We ran HISS on a neutral Fe vacancy in Sc5Fe2Cu (Fmmm) (32-atom cell) and found that its density of states within about 0.4 eV of the Fermi energy is 0.684 states/eV per atom. We ran SOGGA on a neutral interstitial B atom (B$_{i}$) in LaRhNiSnAs (P4/nmm, No. 129) (30-site supercell) and found that its density of states within about 0.4 eV of the Fermi energy is 0.598 states/eV per atom. We ran GGA-PBEsol on Hg$_2$ZnSTe$_2$ (Cm, No. 8) and found that its E$_f$ is -0.23 eV atom⁻¹. When PtNiAl$_2$ (I-4m2, No. 119) is calculated with TM, the density of states within about 0.4 eV of the Fermi energy is 0.271 states/eV per atom. When Ni$_4$Pd$_2$InSn (Amm2, No. 38) is calculated with GGA-PBEsol, the density of states within about 0.4 eV of the Fermi energy is 1.012 states/eV per atom and the mixing energy relative to Ni$_6$InSn and Pd$_6$InSn in the P-6m2 structure is 30.00 meV/atom. We ran r²SCAN on a neutral Sb-on-Pt antisite (SbPt) (site 1 of 3) in Ba$_2$Pt$_4$Ga$_3$Sb (C222, No. 21) (relative to the pure elements, supercell of 30 atoms) and found that its E$_f$ is 0.97 eV. We ran r²SCAN+rVV10 on Ta substituting for Hf in HfMn (Fd-3m) (1 in 12) (remark: doubtful: the run may have ended in a false, metastable or unconverged electronic or spin state) and found that its density of states within about 0.4 eV of the Fermi energy is 0.972 states/eV per atom, its DOS spin polarization near E$_F$ is -37.57 %, its total spin magnetic moment of the cell is 25.73 Bohr magnetons and its maximum local spin moment is 3.244 Bohr magnetons. When Mg9Si5 (P63/m) is calculated with rMS-RPBEl, the density of states within about 0.4 eV of the Fermi energy is 0.084 states/eV per atom. We ran HSE on an As substitutional on Se (AsSe) (site 1 of 5) in a sheet of ordered GaTe$_{0.375}$Se$_{0.625}$ (with 10% arsenic) (remark: doubtful) and found that its E$_{vac}$ − E$_{CBM}$ is 5.25 eV. When a (0001)-oriented slab of MnAu$_3$ (thickness of about 9 Å, with substitution of the outermost Au by Pd) is calculated with PBEsol+DMFT, the calculated bandgap is 0.00 eV. When FeCo$_2$PdNi$_4$ (P-4m2, No. 115) is calculated with r²SCAN, the density of states within about 0.4 eV of the Fermi energy is 0.776 states/eV per atom, the DOS spin polarization near E$_F$ is -64.83 % and the maximum local spin moment is 3.049 Bohr magnetons. When the neutral Ti vacancy (VTi) (site 2 of 2) in Ti$_2$Mn$_2$Ir$_2$AlGe (P-4m2, No. 115) (relative to the pure elements, supercell of 32 atoms) is calculated with GGA-PBEsol, the E$_f$ is 3.16 eV. We ran HSE06+D3(BJ) on Hg substituting for Ga in beta-GaS (P63/mmc) (1 in 16) and found that its calculated largest eigenvalue gap in the neighborhood of the Fermi level is 1.824 eV and its calculated occupied-unoccupied gap is 0.000 eV. When undoped GaS (P63/mmc) is measured, the band gap is 2.5 eV. When D019 MoCo$_3$ (P6$_3$/mmc, No. 194) is calculated with GGA-PBEsol, the E$_f$ is -0.10 eV atom⁻¹. Experiment gives it a formation enthalpy of -21.2 kJ/mol (298 K, solid-electrolyte emf data). We ran r²SCAN on HfTa$_3$C$_2$As$_2$ (P3m1, No. 156) and found that its unit-cell parameter a is 3.348 angstrom and its unit-cell parameter c is 11.96 angstrom. When Ag$_2$Au$_6$Sn (Imm2, No. 44) is calculated with SevenNet-l3i5 (machine-learned potential), the E$_f$ is -0.04 eV atom⁻¹. We ran rVV10 on the neutral Ti self-interstitial (Ti$_{i}$) in ordered Hf$_{0.75}$Ti$_{0.25}$SSe (P-3m1, No. 164) (36-site supercell) and found that its density of states within about 0.4 eV of the Fermi energy is 0.376 states/eV per atom. When a freestanding sheet of BiTeCl (P6$_3$mc, No. 186) (3 ML) is calculated with r²SCAN+D3(BJ) (remark: doubtful), the ionization energy is 4.43 eV. When BaFeRhP$_2$ (I-4m2, No. 119) is calculated with SevenNet-0 (machine-learned potential), the bulk modulus is 65 GPa. We ran MACE-MPA-0 (machine-learned potential) on Hf$_2$W$_2$C$_3$Si (P6$_3$/mmc, No. 194) and found that its bulk modulus is 245 GPa. We ran PET-OMat-S (machine-learned potential) on a neutral Nb-on-Ge antisite in Nb6PtGe (Pm-3) (32-atom cell, from the pure elements) and found that its E$_f$ is 1.00 eV. We ran r²SCAN on a Si substitutional on P (SiP) in In$_7$P$_3$As$_4$ (R3, No. 146) (1/6 substitution) (remark: doubtful) and found that its total spin magnetic moment of the cell is 0.248 Bohr magnetons and its maximum local spin moment is 0.039 Bohr magnetons. We ran rev-vdW-DF2 on BaPt4In (F-43m) (remark: doubtful) and found that its density of states within about 0.4 eV of the Fermi energy is 0.381 states/eV per atom. We ran r²SCAN on the (010) surface of MgCd2STe2 (Cm) (6.6 Å film) and found that its surface energy σ is 0.36 J/m2.